First-principles data

Formula	Space group	System	Functional	Remark	Result	measured
Al<sub>3</sub>GaTe<sub>4</sub>	I-42m, No. 121	-	PBEsol	-	maximum zone-centre phonon frequency ω<sub>max</sub> of the modelled cell 302.0 cm-1	-
rutile (TiO<sub>2</sub>)	-	vanadium at the Ti position, sublattice concentration 1/8	PBEsol	-	calculated width of the largest electronic gap close to E<sub>F</sub> 1.254 eV; calculated gap between the highest occupied and lowest unoccupied levels 0.000 eV	undoped TiO2 (rutile, P42/mnm): band gap 3.0 eV (bulk)
Zr<sub>2</sub>TiSnS<sub>8</sub>	-	sheet	PBEsol	-	calculated energy gap 0.63 eV	-
Li<sub>2</sub>HfF<sub>6</sub>(10-10) surface	P-31m, No. 162	8.6 Å thin film	HSE06@PBE	-	electron affinity (EA) 0.91 eV	-
BN	P-6m2, No. 187	-	LDA	-	calculated direct band gap 4.218 eV	BN (hexagonal (layered), P63/mmc): smallest direct gap 6.42 eV (film, 300 K, photocurrent excitation spectroscopy)
SrCa<sub>3</sub>Se<sub>4</sub>	Pm-3m, No. 221	-	PBEsol	-	maximum zone-centre phonon frequency ω<sub>max</sub> of the modelled cell 187.9 cm-1; mixing energy relative to SrSe and CaSe in the Fm-3m structure 20.62 meV atom⁻¹	-
tetragonal perovskite BaTiO<sub>3</sub>	-	V<sub>Ti</sub><sup>0</sup> defect, supercell size: 40 atoms	PBEsol	-	calculated width of the largest electronic gap close to E<sub>F</sub> 2.190 eV; calculated gap between the highest occupied and lowest unoccupied levels 0.000 eV	undoped BaTiO3 (tetragonal, P4mm): band gap 3.3 eV
W2Mo2S7Se	P3m1	Br substituting for Se, 1 in 4	PBE+D3(BJ)	doubtful	net magnetic moment of the simulation cell (spin only) 0.245 μ_B; largest on-site spin moment 0.046 μ_B	-
B2 CsCl(110) surface	-	17.3 Å thin film	PET-OMAD-S (machine-learned potential)	-	specific surface energy 0.16 J/m2	-
W<sub>2</sub>SSe<sub>2</sub>Te	Cm, No. 8	sheet, 2L	rev-vdW-DF2	-	hole effective mass m<sub>h</sub>* harmonically averaged over directions 0.517 mₑ	-
calcite-type MnCO3	-	neutral C-site vacancy, 40-site supercell	r²SCAN+rVV10	-	net magnetic moment of the simulation cell (spin only) 2 μ_B; largest on-site spin moment 4.265 μ_B	-
AgAuF4	I4/mcm	-	PBEsol	-	formation energy per atom -1.11 eV/atom	-